DFT results

Calculations on the Sn(Al) defect in cubic Y3AlN [Pm-3m] (substitution level 1/8) with optB88-vdW (remark: doubtful: it includes the strain energy of another functional's geometry) yield an energy of substitution of -0.62 eV.
Calculations on the neutral Ba(i) defect in tetragonal ordered BaMg0.5Zn1.5Ga2 [P-4m2] (30-atom cell, μi = μi(pure element)) with HSE06 hybrid DFT (remark: doubtful: it includes the strain energy of another functional's geometry) yield a formation energy E_f of 3.37 eV.
Calculations on the neutral Vac(N) defect (site 3 of 4) in trigonal B3N2As [P3m1] (48 atoms/cell) with HSEsol yield a DOS within ~0.4 eV of EF of 0.052 states/eV per atom.
With TM, we obtain for Ba2Au6Tl5In [Pm] (remark: doubtful: it includes the strain energy of another functional's geometry) an E_f of -0.29 eV per atom.
With r2SCAN meta-GGA, we obtain for tetragonal Fe2PtPd [P4/mmm] a magnetic moment of 1.73 μ_B/atom.
With PET-OMat-S (machine-learned potential), we obtain for the neutral Va(Cu) defect in cubic V6RhCu [Pm-3] (32-atom cell, μi = μi(pure element)) a formation energy E_f of 2.41 eV.
With r²SCAN+D3(BJ)-ATM, we obtain for trigonal Ti4CuAl5 [P3m1] a DOS within ~0.4 eV of EF of 0.681 states/eV per atom.
Calculations on Pb substituting for V in VCl2I [Amm2] (1 in 8) with r²SCAN+rVV10 (remark: doubtful: the average over energy may be far from the value at the Fermi level itself, and can even change the other way) yield a DOS within ~0.4 eV of EF of 0.378 states/eV per atom.
Calculations on the In(Mg) defect in rhombohedral MgSn2 [R32] (substitution level 1/8) with HSE06 hybrid DFT (remark: doubtful) yield a DOS within ~0.4 eV of EF of 0.375 states/eV per atom.
With DFT (PBEsol), we obtain for rhombohedral Rh2Ni3(10-11) surface [R-3m] (d_slab = 4.5 Å) a surface energy σ of 2.61 J/m^2.
With DFT-LDA, we obtain for monoclinic Sc5Ga2N7 [C2/m] (remark: doubtful: it includes the strain energy of another functional's geometry) an E_f of -1.70 eV per atom.
Calculations on the neutral Pd(Fe) defect in tetragonal Fe4RhPd4 [I4/mmm] (27-atom cell, μi = μi(pure element)) with DFT (PBEsol) yield a formation energy E_f of -0.37 eV.
With DD-r²SCANH, we obtain for the neutral Vac(As) defect (site 5 of 5) in monoclinic Ga4Al3P2As5 [Cm] (42 atoms/cell) (remark: doubtful) a theoretical largest Eg near the Fermi energy of 0.898 eV.
Calculations on Bi2O2Se [C2/c] with DFT-LDA yield a cell volume per atom of 19.1 Å3/atom. Experiment gives Bi2O2Se (I4/mmm) a volume of 18.49 Å³/atom (diffraction).
Calculations on tetragonal LaRhGa3 [I4mm] with DFT (PBEsol) yield a theoretical band gap of 0.00 eV.
Calculations on a neutral Sb vacancy in Ca4Au3Sb [I4/mmm] (32-atom cell, from the pure elements) with HSE06 hybrid DFT (remark: doubtful: it includes the strain energy of another functional's geometry) yield a formation energy E_f of 2.10 eV.